- In₃Ga₂Sb₅ in C2/m: PET-MAD-S 1.6 (machine-learned potential) shear modulus (Hill average) 23.42 GPa, Young's modulus (Hill average) 61.25 GPa, Poisson's ratio (Hill average) 0.308, longitudinal speed of sound in a polycrystal 3.492 km/s, transverse speed of sound in a polycrystal 1.840 km/s, elastic Debye temperature 206.2 K
- Cs₂Rb₂Hg₂PAs in Pm: DFT (r2SCAN) mean distance from the Hg site to its 2 nearest neighbours 2.594 Å
- Ni₉InSn₂ in P4/mmm: PET-OMat-S (machine-learned potential) shear modulus (Hill average) 71.37 GPa, Young's modulus (Hill average) 186.9 GPa, elastic constant C11 226.1 GPa, elastic constant C12 132.5 GPa, elastic constant C13 131.8 GPa, elastic constant C33 226.2 GPa
- Zr3Ni4Ge4 in Immm, -1.2% biaxial strain in the (001) plane: DFT (r2SCAN) lattice constant a 3.871 Å, lattice constant b 6.422 Å, lattice constant c 13.04 Å, density 8.189 g/cm³, mean distance to the nearest neighbour 2.485 Å, shortest distance from Ge to its first shell of neighbours 2.371 Å
- molybdenum trioxide in P6/mmm: DFT (r2SCAN) volume 10.6 Å³/atom; vs observed: MoO3 (Pnma): volume 12.69 Å³/atom (diffraction)
- CaBeZn2S4 in I-42m: PET-OMat-S (machine-learned potential) (remark: without LO-TO splitting) top optical phonon 507 cm-1
- ZnIn₂ in Fm3̄m: hybrid DFT (HSE06) volume 24.0 Å³/atom
- Rb₂TeCl₄I₂ in I4/m: DFT (r2SCAN) hole mass (harmonic mean over directions) 1.380 m_e, shear modulus (Hill average) 4.68 GPa, Young's modulus (Hill average) 12.06 GPa, elastic constant C11 16.13 GPa, elastic constant C12 3.77 GPa
- Zn₂SSe in Cm, -1% uniaxial deformation along [100]: DFT-PBEsol volume 20.7 Å³/atom
- Sc₂Si₄O₁₁ in P1̄, under 6 GPa: HSE06+D3(BJ) calculated band gap 5.85 eV
- Hf₃AuN in Pm3̄m, (110) plane strained biaxially by +2%, remaining dimensions unchanged: rev-vdW-DF2 density of states within about 0.2 eV of the Fermi level 0.550 states/eV per atom
- MgZrNi₄ in F4̄3m: DFT-PBEsol density of states within about 0.2 eV of the Fermi level 0.599 states/eV per atom, shear modulus (Hill average) 79.87 GPa, Young's modulus (Hill average) 207.1 GPa, elastic constant C11 249.3 GPa, elastic constant C12 129.4 GPa, elastic constant C44 96.79 GPa
- silicon tetrachloride in I4̄3m, under 1.5 GPa: r2SCAN+D3(BJ) hole mass (harmonic mean over directions) 1.580 m_e
- MnPd in P4/mmm, +1% biaxial strain in the (001) plane: hybrid DFT (HSE06) (remark: not the ground state) calculated band gap 0.00 eV
- Ag₂ZnGa₂S₅ in Cm, (001) plane strained biaxially by -1.5%, remaining dimensions unchanged: TASK calculated smallest direct gap 1.878 eV
- Ti₂ZnN MAX phase, strained +2.25% in shear between [0001] and [112̄0]: r2SCAN+rVV10 density of states within about 0.2 eV of the Fermi level 0.493 states/eV per atom
- A15 Cr₃Os: SCAN calculated band gap 0.00 eV; vs observed: band gap 0 eV (A15, a metal, no gap)
- Ba2Pd2TeSeO12 in C2: DFT-PBEsol calculated smallest direct gap 1.613 eV
- CuBS2 in P21: PBEsol+D3 (remark: doubtful: it includes the strain energy of another functional's geometry) energy of formation -0.36 eV/atom
- SrB₂O₃F₂ in P31m: SCAN+rVV10 energy of formation -3.28 eV/atom
- Pd2Sn in Cmc21: DFT (r2SCAN) density 10.67 g/cm³, mean distance to the nearest neighbour 2.694 Å, lattice constant a 3.234 Å, lattice constant b 17.80 Å, lattice constant c 7.174 Å, mean distance from the Sn site to its first shell of neighbours 2.734 Å; vs observed: Pd2Sn (paolovite, Pnma): density 11.08 g/cm³ (calculated from cell, X-ray)
- TiPt3Al5 in Imm2, +3% uniaxial strain along [100]: WC density of states within about 0.2 eV of the Fermi level 0.575 states/eV per atom
- Zr₂MoSi₂ in C2/m: r2SCAN+rVV10 volume 17.4 Å³/atom
- TiIr2 in Fd-3m: hybrid DFT (HSE06) bulk modulus 283 GPa